Experiment gives CaTiO3 (Pnma) a volume of 11.17 Å³/atom (diffraction). DFT (r2SCAN) gives orthorhombic CaTiO3 a mean atomic volume of 11.1 Å³ per atom.
DFT (PBEsol) predicts that Ti6Mo7 [R-3m] has an electronic density of states near the Fermi level (within about 0.4 eV) of 1.021 states/eV per atom.
PET-OMat-S (machine-learned potential) predicts that CrWRh10 [Cm] has a Voigt–Reuss–Hill shear modulus of 112.6 GPa, an aggregate Young's modulus Y (VRH) of 293.8 GPa, a ν_VRH of 0.304, a polycrystalline P-wave velocity of 5.665 km/s, an isotropic aggregate VS of 3.003 km/s and a θD from the mean sound velocity of 414.4 K.
DFT (PBEsol) gives OsCuC5N6O [I4mm] a photon energy at which the absorption coefficient reaches 10 μm⁻¹ of 2.936 eV, a reflectance R at λ = 589 nm of 11.98 %, an index of refraction n for 589 nm light of 2.057, an optical constant k at λ = 589 nm of 0.051, an index of refraction n for 193 nm light of 1.310 and an optical constant k at λ = 193 nm of 0.768.
PET-OMat-S (machine-learned potential) gives V3WGe8 [Immm] an E_f of -0.07 eV per atom.
hybrid DFT (HSE06) predicts that Au7Ni [I4/mmm] has an elastic modulus C33 of 168.9 GPa, an elastic modulus C44 of 38.21 GPa, a ν_VRH of 0.429, a polycrystalline P-wave velocity of 3.180 km/s, an isotropic aggregate VS of 1.123 km/s and a θD from the mean sound velocity of 148.6 K.
HSE06+D3 gives C2H6Cl5SeTa [Cmc2_1] (+2% isotropic strain within the (001) plane) a mean atomic volume of 18.5 Å³ per atom.
DFT (LDA) predicts that MnTe2 [Cmce] (-1.6% isotropic strain within the (001) plane) has a magnetic moment of 0.72 μ_B/atom.
HSEsol gives CdMg7S6Se2 [P3m1] a calculated band gap of 3.29 eV.
DFT (r2SCAN) predicts that V6CrGe [Pm-3] has an E_f of -0.17 eV per atom.
DFT (PBEsol) predicts that ThSnS3 [P2_1/m] has a bulk elastic modulus of 56 GPa.
hybrid DFT (HSE06) gives Mg2TaPt4Si3 [P-4m2] (remark: doubtful) an electronic density of states near the Fermi level (within about 0.2 eV) of 0.255 states/eV per atom.
rev-vdW-DF2 predicts that W2CrSe4Te2 [P3m1] has a mh* (harmonic average over directions) of 1.528 m₀.
DFT (PBEsol) gives Pb3SnSe2Te2 [P4/mmm] (under uniaxial strain of -1.5% in the [110] direction) a ΔE vs. the undeformed cell of 3.102 meV atom⁻¹ and a uniaxial stress σ (positive in tension) of -2.219 GPa.
In experiments on C7H5N (Pc), the volume is 10.72 Å³/atom (135 K, diffraction). r²SCAN+D3(BJ)-ATM gives C7H5N [Pc] a mean atomic volume of 10.3 Å³ per atom.
r²SCAN+D3(BJ) gives C10H12N2 [P2_1/c] (external pressure of 1.5 GPa) a largest H–ligand distance in the first coordination shell of 1.094 Å and a (V − V0)/V0 of -8.812 %.